Calculated properties

When LaYIr2P2 in Imm2, no. 44 is calculated with DFT (r2SCAN), the mean atomic volume is 19.7 A^3/atom.
When Li3PdHF2 in P3m1 is calculated with DFT (r2SCAN), the mean atomic volume is 9.5 A^3/atom.
We ran r²SCAN+rVV10 on RbBiS2 in C2/c, no. 15 and found that its mean atomic volume is 32.2 A^3/atom.
We ran DFT-PBE on Ba2CaAu2 in Immm, no. 71 and found that its mean atomic volume is 35.5 A^3/atom.
When chalcopyrite ZnSiSb2 is calculated with DFT (r2SCAN), the mean atomic volume is 27.4 A^3/atom.
When SrMgNiH4 in P213 is calculated with r²SCAN+rVV10, the mean atomic volume is 11.4 A^3/atom. When it is measured, the volume is 11.71 Å³/atom (diffraction).
When TaTc6Ga in P-6m2, no. 187 is calculated with DFT (r2SCAN), the mean atomic volume is 14.7 A^3/atom.
We ran DFT (r2SCAN) on hexagonal Ag2O in P-3m1, no. 164 and found that its mean atomic volume is 14.2 A^3/atom. In experiments on Ag2O (Pn-3m), the volume is 17.98 Å³/atom (diffraction).
When Na2SnO2 in P212121, no. 19 is calculated with r²SCAN+rVV10, the mean atomic volume is 16.0 A^3/atom.
We ran r²SCAN+rVV10 on BaRhH in P4/mmm, no. 123 and found that its mean atomic volume is 18.7 A^3/atom.
We ran DFT-PBE on TlS in I4/mcm and found that its mean atomic volume is 27.9 A^3/atom. Experiment gives TlS (I4/mcm) a volume of 25.76 Å³/atom (diffraction).
We ran DFT (r2SCAN) on Ti2O3(TeO3) in P31m, no. 157 and found that its mean atomic volume is 12.7 A^3/atom.
When La6CuZn in P4/mmm, no. 123 is calculated with DFT (r2SCAN), the mean atomic volume is 31.8 A^3/atom.
When BaCo6Ni6B6 in R-3m, no. 166 is calculated with DFT (r2SCAN), the mean atomic volume is 10.2 A^3/atom.
When tetradymite (Bi2Te2S) in R-3m is calculated with r²SCAN+D3, the mean atomic volume is 31.9 A^3/atom. In the lab, Bi2Te2S (R-3m) shows a volume of 32.29 Å³/atom (diffraction).
When BaCu2 in P-3m1 is calculated with DFT (r2SCAN), the mean atomic volume is 26.9 A^3/atom.
We ran optB86b-vdW on vacancy-ordered double perovskite Rb2PdBr6 and found that its mean atomic volume is 30.6 A^3/atom. As measured, it has a volume of 27.94 Å³/atom (diffraction).
We ran r²SCAN+rVV10 on Rb2PtI6 in I4/m, no. 87 and found that its mean atomic volume is 38.5 A^3/atom. In the lab, Rb2PtI6 (Fm-3m) shows a volume of 39.20 Å³/atom (diffraction).
We ran DFT (r2SCAN) on alpha-Ga2O3 and found that its mean atomic volume is 9.6 A^3/atom. When Ga2O3 (C2/m) is measured, the volume is 10.44 Å³/atom (273 K, diffraction).
When NaGaI3Br in P212121 is calculated with r²SCAN+rVV10, the mean atomic volume is 36.5 A^3/atom.
We ran r²SCAN+rVV10 on α-AgGaO2 in R-3m and found that its mean atomic volume is 11.8 A^3/atom. In experiments on AgGaO2 (Pna21), the volume is 13.59 Å³/atom (293 K, diffraction).
We ran DFT (r2SCAN) on KTlF2 in P4mm, no. 99 and found that its mean atomic volume is 20.4 A^3/atom.
We ran DFT (r2SCAN) on LuTe in P63/mmc, no. 194 and found that its mean atomic volume is 27.6 A^3/atom. Experimentally, LuTe (Fm-3m) has a volume of 26.48 Å³/atom (diffraction).
When BaAu2Si2 in I4/mmm, no. 139 is calculated with DFT (r2SCAN), the mean atomic volume is 21.3 A^3/atom.